Q: What does PBE give for a (0 0 1) slab of Ge3Sn4 [C2/m] (d_slab = 12.3 Å)?
A: The mean distance to the nearest neighbour is 2.874 Å, the distance between the film's outermost nuclei is 9.998 Å and the shortest distance between two atoms is 2.783 Å.

Task: estimate the PBE result for a neutral Zr-site vacancy in B1 zirconium carbide (32-atom supercell, C-rich conditions).
Answer: formation energy 7.1 eV

Q: What does HSE06 give for MoSSe [P3m1]?
A: The theoretical band gap is 0.8 eV.
Experiment gives MoSSe (P3m1) an optical gap of 1.68 eV (film, 1 layer, photoluminescence).

Task: estimate the PBE result for a neutral N vacancy (next to 1 Al and 4 Sc) in ScAl2N3 [P-3m1] (36-atom cell).
Answer: mean outward shift of the defect site's first shell of neighbours 0.008 Å and largest shift of a host atom 0.107 Å

Q: What does PBE+D3(BJ) give for a 2D slab of CdS3Sn [R3m] (3 ML)?
A: The density of states within about 0.2 eV of the Fermi level is 0.255 states/eV per atom.

Task: estimate the PBEsol result for a (0 1 0) slab of ordered Zr0.5Ti0.5S2 [P21/m] (d_slab = 3.7 Å).
Answer: surface energy 0.4 J/m2

Task: estimate the r²SCAN+D3(BJ) result for a neutral Se-on-S antisite in ordered ZrS0.5Se1.5 [Cm] (supercell size: 36 atoms).
Answer: theoretical widest gap near the Fermi level 0.685 eV and theoretical gap between filled and empty levels 0.685 eV

Q: What does WC give for a (1 1 0) slab of zinc-blende aluminum nitride (d_slab = 6.2 Å) (remark: doubtful: it includes the strain energy of another functional's geometry)?
A: The surface energy is 2.5 J/m2.

Task: estimate the PW91 result for a (1 1 1) slab of calcium chloride [Fm-3m] (d_slab = 11.5 Å).
Answer: ionization energy 7.4 eV

Q: What does PBEsol give for a (11-20) slab of ordered Ga0.5Al0.5N [P3m1] (d_slab = 6.3 Å)?
A: The ionization energy is 5.9 eV.

Q: What does r2SCAN give for a (11-20) slab of CaGe2MgSi2 [R3m] (d_slab = 7.7 Å) (remark: doubtful: it includes the strain energy of another functional's geometry)?
A: The surface energy is 0.9 J/m2.

Q: What does PBE give for a (0 1 0) slab of NbO4V [P21/c] (d_slab = 7.1 Å)?
A: The work function is 5.2 eV.